First-principles data

Within RPBE, the (010) surface of GeSiN2O [Cm] (7.5 Å film) is found to have an electron affinity of 4.67 eV. A (11-20)-oriented surface of ordered Mg0.25Cd0.25Zn0.5S [No. 156] (film thickness 3.9 Å) was studied in DFT (PBEsol), where its electron affinity equals 3.42 eV. Experiment gives AgCl (Fm-3m) an electron affinity of 3 eV. Within r2SCAN meta-GGA, the (001) surface of rock-salt AgCl [Fm-3m] (16.6 Å film) is found to have an electron affinity of 4.15 eV. A sheet of Sb4SeS5 [Cm] (1 layer) was studied in r2SCAN+D4 (remark: doubtful), where its electron affinity equals 4.80 eV. An isolated sheet of ordered Sn0.5Ge0.5S0.5Se1.5 [No. 6] (layer count 2) was studied in r2SCAN+D3(BJ) (remark: doubtful), where its electron affinity equals 5.52 eV. The (010) surface of NbVO5 [Cm] (3.7 Å film) was studied in DFT (PBEsol), where its electron affinity equals 4.61 eV. A (11-20)-oriented surface of wurtzite magnesium selenide (film thickness 8.4 Å) was studied in PW91, where its electron affinity equals 3.48 eV. The (0001) surface of hexagonal LaCl3 [P63/m] (4.4 Å film) was studied in HSE06 hybrid DFT, where its electron affinity equals 2.73 eV. A (11-20)-oriented surface of ordered AlP0.2As0.6Sb0.2 [No. 160] (film thickness 6.1 Å) was studied in DFT (PBEsol), where its electron affinity equals 5.13 eV. In experiments on Ga2O3 (C2/m), the electron affinity is 4 eV. The (0001) surface of α-Ga2O3 [R-3c] (4.5 Å film) was studied in PBE+D3(BJ), where its electron affinity equals 3.80 eV. An isolated sheet of ordered HfPtSe0.5S1.5Te2 was studied in HSEsol (remark: doubtful: the step to a band edge, which was taken from another method's bands, may not hold here), where its electron affinity equals 4.45 eV. Within PBEsol+D3(BJ), a (11-20)-oriented surface of AlBAs2 [No. 160] (film thickness 16.7 Å) is found to have an electron affinity of 4.31 eV. As measured, MoO3 (Pnma) has an electron affinity of 6.4 eV. Within PBE0@PBE, a sheet of MoO3-II [P21/m] (1 layer) is found to have an electron affinity of 6.03 eV. A (010)-oriented surface of ordered Ge0.5Si0.5O2 [No. 18] (film thickness 7.0 Å) was studied in MS2, where its electron affinity equals 4.36 eV. In experiments on PbS (Fm-3m), the electron affinity is 4.6 eV (300 K). Within DFT (PBE), a (001)-oriented surface of galena (lead sulphide) [No. 225] (film thickness 11.9 Å) is found to have an electron affinity of 3.03 eV. In the lab, MoTe2 (P63/mmc) shows an electron affinity of 4.14 eV (film, 5.6 nm, UPS valence edge combined with the Tauc gap). A sheet of 2H-MoTe2 [P63/mmc] (1 layer) was studied in HSE06@PBE, where its electron affinity equals 3.31 eV.